First-principles data

HSE06 predicts that a neutral sulfur self-interstitial (Sᵢ) in Sn₂S₃Se (P3m1, #156) (under +1% of biaxial strain in the (0001) plane, 24-atom cell) has a theoretical widest DOS gap near the Fermi level E_F of 0.754 eV and a theoretical electronic gap between occupied and empty levels of 0.754 eV. r2SCAN predicts that Ga₃AlPAs₃ (Amm2, #38) has a theoretical widest DOS gap near the Fermi level E_F of 1.130 eV and a theoretical electronic gap between occupied and empty levels of 1.130 eV. HSE06@PBE gives ZnTe a theoretical widest DOS gap near the Fermi level E_F of 1.988 eV and a theoretical electronic gap between occupied and empty levels of 1.988 eV. Measurements on ZnTe (F-43m) find a band gap of 2.2 eV (cubic, 298 K). PBE0@PBE predicts that MoSeS (P3̄m1, #164) has a theoretical widest DOS gap near the Fermi level E_F of 1.816 eV and a theoretical electronic gap between occupied and empty levels of 1.816 eV. In the lab, MoSeS (P3m1) shows an optical gap of 1.68 eV (film, 1 layer, photoluminescence). LDA gives an arsenic-on-selenium substitution (As_Se) (site 2 of 2) in Cd₃SeTe₂ (P3m1, #156) (1 in 6) a theoretical widest DOS gap near the Fermi level E_F of 0.225 eV and a theoretical electronic gap between occupied and empty levels of 0.000 eV. PBE+D3(BJ) predicts that a phosphorus-on-tellurium substitution (P_Te) (site 1 of 6) in Bi₃SbTe₆ (P1, #1) (1 in 18) has a theoretical widest DOS gap near the Fermi level E_F of 0.217 eV and a theoretical electronic gap between occupied and empty levels of 0.000 eV. HSE06 predicts that a gallium-on-germanium substitution (Ga_Ge) in alpha-quartz GeO₂ (16.7% Ga) (remark: doubtful: the result may owe much to the strain of another method's geometry) has a theoretical widest DOS gap near the Fermi level E_F of 3.110 eV, a theoretical electronic gap between occupied and empty levels of 1.664 eV and a largest atomic spin magnetic moment of 0.414 μ_B. When undoped GeO2 (hexagonal, quartz type, P3121) is measured, the band gap is 6.6 eV. LDA gives BAl₃P₂As₂ (P3m1, #156) a theoretical widest DOS gap near the Fermi level E_F of 0.646 eV and a theoretical electronic gap between occupied and empty levels of 0.646 eV.